First-principles data

1. hcp Dy: r²SCAN volume 32.3 Å³/atom; vs measured: volume 31.53 Å³/atom (49 K, diffraction)